formula	space group	case	theory	remark	result	experimental value
Y2CoRh2Ge	C2/m	-	r2SCAN	-	theoretical band gap 0.0 eV	-
Sc8LiMg3	Cm	-	r2SCAN	-	formation energy per atom 0.0 eV per atom	-
Ti4Si2CN	P-3m1	-	r²SCAN-L	-	volume 13 Å3/atom	-
AlIn3AsSb3	Pmm2	-	HSE06	-	volume 32 Å3/atom	-
Pb<sub>2</sub>Te<sub>3</sub>	R-3m	-	r²SCAN+rVV10	-	theoretical band gap 0.0 eV	-
Ag10PtAu	Fmmm	+3% biaxial strain in the (100) plane, other dimensions held	HSEsol	-	theoretical band gap 0.0 eV	-
LaSc<sub>2</sub>In<sub>3</sub>	P4/mmm	in the LaY<sub>2</sub>In<sub>3</sub> lattice	PBEsol	-	frequency of the lowest Γ-point optical mode (negative values denote imaginary frequencies) 59.27 1/cm	-
half-Heusler NbRuSb	F-43m	-	r2SCAN	-	frequency of the lowest Γ-point optical mode (negative values denote imaginary frequencies) 187.2 1/cm; one-third of the trace of the high-frequency dielectric tensor 20.16; lattice thermal conductivity at 300 K, averaged over x, y and z 23.88 W m-1 K-1; orientation-averaged phonon thermal conductivity at 300 K for isotopically pure material 24.75 W m-1 K-1; orientationally averaged refractive index in the long-wavelength limit 4.490; optical anisotropy Δn (n<sub>e</sub> − n<sub>o</sub>) 0.000	-
InZrAg	P63/mmc	on the lattice of MgZrAg	PBEsol	-	theoretical band gap 0.0 eV	-
CaBiO2Cl	Cmcm	-	PBEsol	-	average electron effective mass 0.69 m_e	-
Na2MoBr6	R-3	-4.5% uniaxial strain along [11-20]	HSE06	-	maximum atom-resolved spin moment 1.656 μ_B	-
LaAu<sub>2</sub>Si<sub>2</sub>	I4/mmm	-	optPBE-vdW	-	volume 20 Å3/atom	volume 19.15 Å³/atom (diffraction)
Pt<sub>6</sub>AuMn	Fm-3m	-	WC	not the ground state	spin polarization around the Fermi energy -7.38 %; maximum atom-resolved spin moment 3.779 μ_B	-
MgTiN<sub>2</sub>	R-3m	+2% equibiaxial strain in (0001)	PBEsol	-	E<sub>strain</sub> 12.54 meV atom⁻¹; half-trace of the in-plane stress tensor (compression negative) 10.31 GPa	-
Au<sub>2</sub>C	P6<sub>3</sub>/mmc	in the Au<sub>2</sub>B lattice	MS-B86bl	-	density of states within about 0.2 eV of the Fermi energy 0.376 states/eV per atom	-
TaNb<sub>2</sub>S<sub>2</sub>Se<sub>4</sub>	P3m1	-	rVV10	-	volume 22 Å3/atom	-
IrCd<sub>2</sub>	Fm-3m	-	r²SCAN+rVV10	-	density of states within about 0.2 eV of the Fermi energy 0.395 states/eV per atom; avg. Fermi velocity v<sub>F</sub> 6.535 10⁵ m/s; polarization-averaged intraband plasma energy 5.171 eV; (ρλ)_avg over directions 14.68 10⁻¹⁶ Ω m²	-
Sn2TiS3Se3	R3	-	r²SCAN+rVV10	-	volume 24 Å3/atom	-
V<sub>4</sub>NiPd	Cmmm	+1.5% equibiaxial strain in (001)	r2SCAN	without LO-TO splitting	top zone-centre optical mode 297 1/cm	-
V	Im-3m	+0.75% [111] uniaxial strain	AM05	-	volume 13 Å3/atom	unstrained V (Im-3m): volume 13.88 Å³/atom (diffraction)
V<sub>4</sub>In<sub>3</sub>	P6/mmm	-	r2SCAN	not the ground state; doubtful	theoretical band gap 0.0 eV	-
YMn2SnSi	Cmcm	-	PBEsol	-	theoretical band gap 0.0 eV	-
HfTi3Si2C6	P3m1	+1.5% biaxial strain in the (0001) plane, other dimensions held	LDA	-	theoretical band gap 0.8 eV	-
CsRbNaAlH<sub>6</sub>	F-43m	-1% equibiaxial strain in (001)	PBEsol	-	low-frequency dielectric constant 9	-